PBEsol run on ScTaN2O (Fmm2) (remark: without LO-TO splitting) finished: ω_max(Γ) = 949 1/cm
r²SCAN run on Nb3TiC3 (R3m, #160) finished: ρ = 7.004 g/cm^3, mean NN distance = 2.175 Å, length of lattice vector a = 3.116 Å, unit cell dimension c = 30.68 Å, avg. NN distance at the Ti site (3 neighbors) = 2.089 Å
PET-OMat-S (machine-learned potential) run on BeCdSSe (P3m1, #156) finished: volume per atom = 22 Å³ per atom
rVV10 run on PtZrSSe3 (P3m1, #156), biaxial ε∥ = +1.5%, (0001) plane finished: electronic DOS in a window of about ±0.2 eV centered on the Fermi energy = 0.137 states/eV per atom, elastic strain energy = 4.685 meV per atom, average in-plane stress (tensile positive) = 2.095 GPa
LAK run on Ta (Im-3m), -1% uniaxial strain along [001] finished: electronic DOS in a window of about ±0.2 eV centered on the Fermi energy = 1.266 states/eV per atom, mean Fermi velocity ⟨vF⟩ = 5.825 10⁵ m/s, free-carrier plasma energy averaged over all directions = 8.079 eV, Drude ħω_p (ab-plane component) = 8.011 eV, bare c-axis plasma frequency ωp,c = 8.213 eV, directionally averaged resistivity–mean free path product = 4.836 10⁻¹⁶ Ω m²; vs measured: unstrained Ta (Im-3m): plasma energy = 6.2 eV
LDA run on PbSnZn2Te4 (C2/m) (remark: doubtful: it includes the strain energy of another functional's geometry) finished: formation energy per atom = -0.2 eV/atom
optB86b-vdW run on Zn3CdSe3Te (Cm, #8) (remark: doubtful: the gap is so narrow that the bands may be inverted) finished: CBM effective mass = 0.06 m₀
HSE06 run on MoCdSr2O6 (I4/m, #87) finished: theoretical band gap = 3.8 eV
PBEsol run on HfO2 (hafnia) (Pmn21, #31) finished: volume per atom = 11 Å³ per atom; vs measured: HfO2 (P21/c): volume = 11.53 Å³/atom (diffraction)
HSE06 run on CdCaSrAsSb (Cmc21, #36) finished: theoretical band gap = 1.2 eV
r²SCAN run on NbO (niobium monoxide) (Pm-3m, #221), biaxial ε∥ = +3%, (110) plane finished: electronic DOS in a window of about ±0.2 eV centered on the Fermi energy = 0.376 states/eV per atom, elastic strain energy = 32.65 meV per atom, average in-plane stress (tensile positive) = 13.37 GPa
PBEsol run on BiMn2 (P4/nmm, #129) (remark: not the ground state) finished: electronic DOS in a window of about ±0.2 eV centered on the Fermi energy = 1.146 states/eV per atom, spin polarization near the Fermi level = 8.80 %, elastic stiffness coefficient c44 = 34.06 GPa, highest spin magnetic moment among all atomic sites = 2.934 μB
PET-OMAD-S (machine-learned potential) run on Ag2IrMg6 (P-3m1, #164) finished: formation energy per atom = -0.1 eV/atom
PBEsol run on AlCu2Ta (P4/mmm, #123) finished: volume per atom = 14 Å³ per atom
BEEF-vdW run on GaMnGe (P4/nmm, #129), uniaxial strain ε = -2.4% along [100] finished: electronic DOS in a window of about ±0.2 eV centered on the Fermi energy = 0.495 states/eV per atom, spin polarization near the Fermi level = 19.89 %, highest spin magnetic moment among all atomic sites = 2.289 μB; vs measured: unstrained GaMnGe (Cu2Sb type, P4/nmm): ordered moment = 1.66 μB (for Mn, M(I) site)
r²SCAN run on HfW2TiO8 (Imm2) finished: ρ = 8.782 g/cm^3, mean NN distance = 1.958 Å, length of lattice vector a = 6.762 Å, unit-cell edge length b = 6.788 Å, unit cell dimension c = 5.948 Å, avg. NN distance at the W site (6 neighbors) = 1.984 Å
HSE06 run on Al2Ga5P3Sb4 (R3m, #160), external pressure of 4.5 GPa finished: theoretical direct band gap = 0.257 eV
PBEsol run on Ca3Al2Te6 (R3), -3% biaxial strain in the (0001) plane finished: elastic strain energy = 11.11 meV per atom, average in-plane stress (tensile positive) = -1.695 GPa
MACE-MPA-0 (machine-learned potential) run on Ga4AlP4Sb (Imm2) finished: volume per atom = 22 Å³ per atom
HSEsol run on Mg4MoTeO10 (Amm2) finished: volume per atom = 12 Å³ per atom
r²SCAN+SOC run on LiAu5Al (P4/mmm) finished: formation energy per atom = -0.4 eV/atom
r²SCAN run on SnTi2LaC (P4/mmm, #123) finished: ρ = 5.979 g/cm^3, mean NN distance = 2.476 Å, length of lattice vector a = 4.447 Å, unit cell dimension c = 5.131 Å, avg. NN distance at the Sn site (12 neighbors) = 3.312 Å
mBEEF run on OsAu5 (Cmmm) finished: formation energy per atom = 0.5 eV/atom
MS0 run on HfBi2MgO6 (R3, #146) finished: formation energy per atom = -2.3 eV/atom